{"formula": "ordered Ta0.5Nb0.5W", "sg": "Pmmm, orthorhombic", "xc": "DFT-LDA", "volume per atom [A^3/atom]": 16}
{"formula": "Ag2TaNbO6", "sg": "R3", "xc": "DFT (r2SCAN)", "volume per atom [A^3/atom]": 12}
{"formula": "HfNi5", "sg": "F-43m, cubic", "xc": "MACE-MPA-0 (machine-learned potential)", "volume per atom [A^3/atom]": 12}
{"formula": "Cu2ZnSnSe4", "sg": "I-42m, tetragonal", "xc": "MACE-MPA-0 (machine-learned potential)", "volume per atom [A^3/atom]": 24, "measured": "volume = 22.93 Å³/atom (diffraction)"}
{"formula": "HfWO4", "sg": "Cmmm, orthorhombic", "case": "(001)-plane biaxial strain: -0.5%", "xc": "BLYP", "volume per atom [A^3/atom]": 12}
{"formula": "Ti4InAlO2", "sg": "P-6m2, hexagonal", "xc": "DFT (PBE)", "volume per atom [A^3/atom]": 14}
{"formula": "PbHg2SnO5", "sg": "P3m1, trigonal", "xc": "r2SCAN+D3(BJ)", "volume per atom [A^3/atom]": 16}
{"formula": "w-InN", "case": "(10-10)-plane biaxial strain: -1.5%", "xc": "DFT (r2SCAN)", "volume per atom [A^3/atom]": 15, "measured": "unstrained InN (P63mc): volume = 15.39 Å³/atom (diffraction)"}